Q: What does r2SCAN+rVV10 give for Ag1 Bi2 Rb5 (No. 194)?
A: The mean atomic volume is 45.8 A^3/atom.

Task: estimate the DFT (r2SCAN) result for Hf6Zn6O (Fd-3m).
Answer: mean atomic volume 16.1 A^3/atom

Q: What does DFT (r2SCAN) give for Y2Ti4O11 (C2/c)?
A: The mean atomic volume is 11.7 A^3/atom.

Q: What does r2SCAN+rVV10 give for O7 Se1 Te2 (No. 31)?
A: The mean atomic volume is 15.1 A^3/atom.

Q: What does DFT (r2SCAN) give for B2 Ce3 N3 Ni2 (No. 139)?
A: The mean atomic volume is 12.9 A^3/atom.
In experiments on it, the volume is 13.01 Å³/atom (diffraction).

Q: What does r2SCAN+rVV10 give for Ag2 Ge1 S1 Te2 (No. 36)?
A: The mean atomic volume is 27.4 A^3/atom.

Task: estimate the DFT (r2SCAN) result for Ba1 La2 O7 W1 (No. 14).
Answer: mean atomic volume 14.7 A^3/atom

Q: What does DFT (r2SCAN) give for Sc10In3Te3 (P-62m)?
A: The mean atomic volume is 23.2 A^3/atom.

Q: What does DFT (r2SCAN) give for InAsF6 (R-3)?
A: The mean atomic volume is 15.1 A^3/atom.

Task: estimate the DFT (r2SCAN) result for As4 Hf2 Ni1 Pd3 Zr1 (No. 6).
Answer: mean atomic volume 17.5 A^3/atom

Q: What does r2SCAN+U give for F4 Mg1 V1 (No. 65)?
A: The mean atomic volume is 11.7 A^3/atom.

Q: What does DFT (r2SCAN) give for As1 P3 Ru2 (No. 6)?
A: The mean atomic volume is 15.1 A^3/atom.